r2SCAN gives rock-salt TaC in Fm-3m (+1% biaxial strain in the (001) plane, other dimensions held) a resistivity at 300 K of 23.2 μΩ cm. When unstrained TaC (fcc, Fm-3m) is measured, the resistivity is 30 μΩ cm (293 K).
PBEsol gives SrMgSi in P-6m2 a bulk modulus of 38 GPa.
PBE gives Si2CSn in Fmm2 (+1% uniaxial strain along [001]) a volume of 19.1 Å³/atom.
HSE06 predicts that rock salt SrSe in Fm-3m (-3.6% biaxial strain in the (001) plane, other dimensions held) has a calculated band gap of 2.81 eV. Experimentally, unstrained SrSe (Fm-3m) has a band gap of 3.81 eV (single crystal, optical spectra).
PBEsol gives c-BAs a calculated band gap of 1.08 eV. When it is measured, the band gap is 1.83 eV (zincblende, single crystal, UV-Vis transmission).
PBEsol predicts that Mg2CaSb2 in P-3m1 has a lattice constant a of 4.643 Å, a lattice constant c of 7.460 Å, a density of 3.960 g/cm³, a mean distance to the nearest neighbour of 2.920 Å, a shortest distance from Mg to its first shell of neighbours of 2.843 Å and a longest distance from Mg to its first shell of neighbours of 2.912 Å. In the lab, it shows a = 4.66, c = 7.58 Å (CaAl2Si2 type, trigonal, literature diffraction) and a density of 3.95 g/cm³ (Al2CaSi2 type, direct density measurement).
PBE+D3 gives SrF2 in Fm-3m (on the lattice of BaF2) a calculated band gap of 5.70 eV.
LDA gives Pd2BC2 in I4/mmm a density of states within about 0.2 eV of the Fermi level of 0.353 states/eV per atom.
LDA predicts that Sr3BaO4 in Pm-3m has a shear modulus (Hill average) of 55.40 GPa, a Young's modulus (Hill average) of 139.9 GPa, a highest zone-centre vibration of the computed cell of 318.8 cm⁻¹, an energy of mixing from SrO and BaO in the Fm-3m structure of 49.37 meV/atom, a Poisson's ratio (Hill average) of 0.263 and a longitudinal speed of sound in a polycrystal of 5.577 km/s.
PBEsol gives Al2BP3 in P3m1 (-2.4% biaxial strain in the (0001) plane) (remark: without LO-TO splitting) a highest zone-center phonon of 707 cm-1.
r2SCAN gives Ni2YB2C in I4/mmm a formation energy of -0.59 eV/atom.
PBEsol predicts that zinc blende CdTe in F-43m (+1% biaxial strain in the (001) plane) has a volume of 34.4 Å³/atom. In experiments on unstrained CdTe (F-43m), the volume is 34.01 Å³/atom (diffraction).